Computed values

[r²SCAN+rVV10] CsKMg₂As₂ [P4mm]: volume = 28.8 A^3/atom
[r²SCAN] Y₂CuIn₃ [Cm]: volume = 23.5 A^3/atom
[r²SCAN] LaGa2Ge2 [I4/mmm]: volume = 21.2 A^3/atom
[r²SCAN+rVV10] C₈H₂₂N₈NiO₁₀ [P1̄]: volume = 7.9 A^3/atom
[r²SCAN+rVV10] C₁₁H₁₀N₂O₂ [P2₁]: volume = 9.1 A^3/atom
[r²SCAN+U] Cu₃Fe₂(SeO₃)₆ [P2₁/c]: volume = 13.4 A^3/atom [lab value: volume 13.42 Å³/atom (293 K, diffraction)]
[r²SCAN+rVV10] NH₄HCO₂ [Pc]: volume = 8.3 A^3/atom
[r²SCAN+rVV10] Fr₂ZrAg₂Po₄ [C222]: volume = 39.1 A^3/atom